When Cs2Cd2SnTe4 [C2/m] (-3% uniaxial strain along [100], other dimensions held) is calculated with DFT-PBEsol (remark: without LO-TO splitting), the highest zone-center phonon frequency is 161 cm-1.
We ran DFT-r2SCAN on monoclinic AcBiRb2S4 [P2/m] (remark: without LO-TO splitting) and found that its highest zone-center phonon frequency is 256 cm-1.
When tetragonal Mo2RuV3 [P4/mmm] is calculated with DFT-PBEsol, the density of states within about 0.2 eV of the Fermi level is 0.699 states/eV per atom, the shear modulus (Hill average) is 91.08 GPa, the Young's modulus (Hill average) is 244.1 GPa, the elastic constant C11 is 439.3 GPa, the elastic constant C12 is 167.7 GPa and the elastic constant C13 is 158.9 GPa.
When monoclinic AgCu3Fr2Rb2Te4 [Cm] is calculated with SCAN+rVV10, the calculated band gap is 0.50 eV.
When tetragonal CaPt2TiY [I-4m2] is calculated with PET-OMAD-S (machine-learned potential), the volume is 22.4 Å³/atom.
When HfNbVN3 [Cm] is calculated with DFT-HSE06, the density of states within about 0.2 eV of the Fermi level is 0.475 states/eV per atom.
We ran DFT-HSE06 on tetragonal CaCuSi3 [I4mm] and found that its volume is 17.1 Å³/atom.
We ran DFT-PBEsol on hexagonal GeNbPd [P-62m] and found that its lowest optical phonon at the zone centre (negative if imaginary) is 106.8 cm⁻¹.
We ran DFT-PBEsol on cubic HfInIrMg [F-43m] and found that its bulk modulus is 135 GPa.
We ran WC on hexagonal PbTe [P63/mmc] and found that its volume is 41.3 Å³/atom. Measurements on PbTe (Fm-3m) find a volume of 33.73 Å³/atom (diffraction).
We ran rev-vdW-DF2 on SnInPSe [P3m1] and found that its lowest optical phonon at the zone centre (negative if imaginary) is 42.43 cm⁻¹.
We ran DFT-PBEsol on MgZrRuAg [P4mm] and found that its lowest optical phonon at the zone centre (negative if imaginary) is 101.8 cm⁻¹.
When tetragonal HfPd2Pt [P4/mmm] is calculated with MACE-MPA-0 (machine-learned potential), the bulk modulus is 219 GPa.
When orthorhombic AlLaPdZn2 [Imm2] is calculated with DFT-PBEsol, the bulk modulus is 88 GPa.
When trigonal In2N3Sc [P-3m1] (-1.5% biaxial strain in the (0001) plane) is calculated with DFT-r2SCAN, the volume is 12.0 Å³/atom.
We ran r2SCAN+D3(BJ) on Sn2ZrSe6 [R-3] (-1.2% biaxial strain in the (0001) plane) and found that its calculated band gap is 0.48 eV.
When orthorhombic Al2AsIn2Sb3 [Pmm2] is calculated with DFT-PBEsol, the calculated band gap is 0.31 eV.
We ran DFT-r2SCAN on monoclinic AsGaIn2P2 [C2] and found that its formation energy is -0.40 eV/atom.
We ran DFT-HSE06 on hexagonal B2GeSnZr4 [P-6m2] (on the lattice of Nb4B2SnGe) and found that its density of states within about 0.2 eV of the Fermi level is 0.255 states/eV per atom.
We ran N12 on orthorhombic HgMg2Te4Zn [Pmm2] and found that its formation energy is -0.45 eV/atom.
When tetragonal CSc2SiTi [P4/mmm] is calculated with TASK, the density of states within about 0.2 eV of the Fermi level is 0.601 states/eV per atom.
We ran DFT (LDA) on NiGaP [F-43m] and found that its volume is 13.5 Å³/atom.
We ran MACE-MPA-0 (machine-learned potential) on monoclinic Be2BiGe2Sb3 [C2] and found that its formation energy is 0.12 eV/atom.
We ran DFT-r2SCAN on tetragonal Al2BaCaIn2Te8 [P422] (-2% biaxial strain in the (001) plane) and found that its volume is 34.8 Å³/atom.
When monoclinic AsSbTe3 [Cm] is calculated with r2SCAN+D3(BJ) (remark: without LO-TO splitting), the highest zone-center phonon frequency is 190 cm-1.
When tetragonal NiPdSi2 [P4/mmm] (on the lattice of PdNiGa2) is calculated with DFT-r2SCAN, the density of states within about 0.2 eV of the Fermi level is 0.363 states/eV per atom, the mean Fermi velocity is 6.809 10⁵ m/s, the Drude plasma energy (mean over directions) is 6.518 eV, the Drude plasma energy (in the basal plane) is 6.605 eV, the Drude plasma energy (along c) is 6.340 eV and the resistivity times mean free path, ρλ (mean over directions) is 9.650 10⁻¹⁶ Ω m².
We ran DFT-PBEsol on Cs2MgCdAs2 [P-4m2] and found that its lowest optical phonon at the zone centre (negative if imaginary) is 56.10 cm⁻¹.
We ran rVV10 on BiTeS2 [C2] and found that its formation energy is -0.24 eV/atom.
We ran DFT (LDA) on orthorhombic CdSe3Zn2 [Imm2] (at 1 GPa) and found that its volume is 23.1 Å³/atom.
When rhombohedral Sb [R-3m] (+0.5% biaxial strain in the (11-20) plane) is calculated with SevenNet-l3i5 (machine-learned potential), the volume is 32.3 Å³/atom. In the lab, unstrained Sb (R-3m) shows a volume of 30.21 Å³/atom (299 K, diffraction).
When rhombohedral AlS [R-3m] is calculated with vdW-DF2, the calculated smallest direct gap is 2.345 eV.
When rhombohedral I4MgV [R-3m] (+1.2% uniaxial strain along [11-20]) is calculated with HSE06+D3(BJ), the largest spin moment on one atom is 2.821 μB, the energy relative to the unstrained cell is 0.733 meV/atom and the uniaxial stress, positive in tension is 0.620 GPa.